Q: What does PBEsol give for ZnBa in Pm3̄m (in the unit cell of BaCd)?
A: The N(E) within ~0.2 eV of EF is 0.775 states/eV per atom, the avg. Fermi velocity vF is 5.914 10⁵ m/s, the direction-averaged ωp is 4.617 eV and the directionally averaged resistivity–mean free path product is 14.76 10⁻¹⁶ Ω m².

Q: What does WC give for Hf2ZrC2N in I4mm?
A: The N(E) within ~0.2 eV of EF is 0.204 states/eV per atom.

Q: What does PBEsol give for fluorite-type Ga₂Pt in Fm3̄m (+2% equibiaxial strain in (110), other strain components zero)?
A: The N(E) within ~0.2 eV of EF is 0.415 states/eV per atom, the avg. Fermi velocity vF is 9.784 10⁵ m/s, the direction-averaged ωp is 8.029 eV, the directionally averaged resistivity–mean free path product is 8.175 10⁻¹⁶ Ω m² and the mean biaxial stress (tension positive) is 5.054 GPa.

Task: estimate the PBEsol result for half-Heusler CuMgSb.
Answer: N(E) within ~0.2 eV of EF 0.146 states/eV per atom, G_VRH 40.47 GPa, E_Hill 102.9 GPa, elastic stiffness coefficient c11 116.5 GPa, elastic stiffness coefficient c12 54.03 GPa and elastic stiffness coefficient c44 48.13 GPa

Q: What does PBEsol give for NbRu2Al in Fm-3m?
A: The N(E) within ~0.2 eV of EF is 0.081 states/eV per atom, the G_VRH is 126.2 GPa, the E_Hill is 324.2 GPa, the elastic stiffness coefficient c11 is 432.7 GPa, the elastic stiffness coefficient c12 is 160.4 GPa and the elastic stiffness coefficient c44 is 119.9 GPa.

Q: What does PBEsol give for AlB2-type magnesium diboride (-0.8% isotropic strain within the (112̄0) plane)?
A: The N(E) within ~0.2 eV of EF is 0.232 states/eV per atom, the avg. Fermi velocity vF is 8.469 10⁵ m/s, the direction-averaged ωp is 7.204 eV, the directionally averaged resistivity–mean free path product is 8.799 10⁻¹⁶ Ω m², the elastic strain energy is 1.389 meV per atom and the mean biaxial stress (tension positive) is -3.113 GPa.
In experiments on unstrained MgB2 (P6/mmm), the plasma energy is 6.3 eV (in the basal plane, 295 K, ellipsometry and reflectivity).

Q: What does PBEsol give for NiBi (nickel bismuthide) in P6₃/mmc (in the unit cell of NiSb)?
A: The N(E) within ~0.2 eV of EF is 0.522 states/eV per atom, the avg. Fermi velocity vF is 6.961 10⁵ m/s and the largest local spin magnetic moment μ_spin is 0.000 μ_B.

Q: What does r2SCAN give for ZnCu in Fd3̄m?
A: The N(E) within ~0.2 eV of EF is 0.238 states/eV per atom and the avg. Fermi velocity vF is 13.54 10⁵ m/s.

Q: What does PBEsol give for Pd in Fm-3m (-1% biaxial strain in the (001) plane)?
A: The N(E) within ~0.2 eV of EF is 2.101 states/eV per atom, the avg. Fermi velocity vF is 2.984 10⁵ m/s, the direction-averaged ωp is 7.538 eV, the ħω_p,ab is 7.540 eV, the c-axis Drude plasma frequency is 7.534 eV and the directionally averaged resistivity–mean free path product is 3.982 10⁻¹⁶ Ω m².
When unstrained Pd (Fm-3m) is measured, the plasma energy is 6.5 eV (crystalline, Drude fit), the plasma energy is 5.5 eV and the plasma energy is 5.46 eV (Drude fit by eye to infrared optical constants).

Task: estimate the r2SCAN result for Heusler AlRu₂Ti (in the unit cell of WRu₂Al) (remark: doubtful: the average over energy may be far from the value at the Fermi level itself, and can even change the other way).
Answer: N(E) within ~0.2 eV of EF 0.890 states/eV per atom

Task: estimate the vdW-DF2 result for Ga3Ni2 in P-3m1.
Answer: N(E) within ~0.2 eV of EF 0.350 states/eV per atom

Q: What does PBEsol give for Pt₅La in P6/mmm?
A: The N(E) within ~0.2 eV of EF is 0.717 states/eV per atom, the direction-averaged ωp is 4.935 eV, the ħω_p,ab is 4.232 eV, the c-axis Drude plasma frequency is 6.103 eV, the directionally averaged resistivity–mean free path product is 10.63 10⁻¹⁶ Ω m² and the in-plane ρ0 × λ (⊥ c) is 14.09 10⁻¹⁶ Ω m².

Q: What does PBE give for NbTaCN in Pmm2?
A: The N(E) within ~0.2 eV of EF is 0.562 states/eV per atom and the avg. Fermi velocity vF is 3.525 10⁵ m/s.

Q: What does r2SCAN give for Cr3Si-type AlMo₃ (under an applied pressure of 6 GPa)?
A: The N(E) within ~0.2 eV of EF is 0.407 states/eV per atom.

Q: What does PBEsol give for AgCdSb in F4̄3m?
A: The N(E) within ~0.2 eV of EF is 0.315 states/eV per atom and the avg. Fermi velocity vF is 9.196 10⁵ m/s.

Task: estimate the PBEsol result for B2 AlRu in Pm-3m.
Answer: N(E) within ~0.2 eV of EF 0.778 states/eV per atom, avg. Fermi velocity vF 5.671 10⁵ m/s, G_VRH 115.5 GPa, E_Hill 295.0 GPa, elastic stiffness coefficient c11 340.1 GPa and elastic stiffness coefficient c12 160.8 GPa
When it is measured, the shear modulus is 106 GPa (polycrystal, experimental column of Table 8) and the Young's modulus is 267 GPa.